compound  symmetry  system  functional  remark  mean atomic volume [Å3/atom]  observed
Hf3Zr3CoBi2  P-62m, No. 189  -  LDA  -  20.6  -
La2AsPO8  I-4, No. 82  -  HSE06  -  12.8  -
BaSBr  Immm  -  PET-OMAD-S (machine-learned potential)  -  34.1  -
PbBi2O6  P-31m  -  HSE06  -  16.1  -
C2N2Te3  Pnma, No. 62  -  rVV10  -  25.5  -
Cu3AsS4  Pmm2, No. 25  -  PBEsol  doubtful: it relaxed to a cell whose proportions differ from the given one's by over 8%  18.1  Cu3AsS4 (Pmn21): volume = 18.46 Å³/atom (diffraction)
Pd4NiCoSn2  Pmmm, No. 47  -  r2SCAN  -  15.1  -
NbRu2Ni  P4/mmm, No. 123  -1.2% biaxial strain in the (100) plane  r2SCAN  -  13.5  -
InGaAlSb3  Cm, No. 8  +3% uniaxial strain along [001]  r2SCAN  -  31.4  -
CO2  P42/mnm  at 2 GPa  HSE06+D3  -  12.9  CO2 (Pa-3) at ambient pressure: volume = 14.82 Å³/atom (150 K, diffraction)
Pt5Ge  C2/m, No. 12  -  MACE-MPA-0 (machine-learned potential)  -  15.7  -
RhRu6Pt  P-6m2, No. 187  -  r2SCAN  -  13.7  -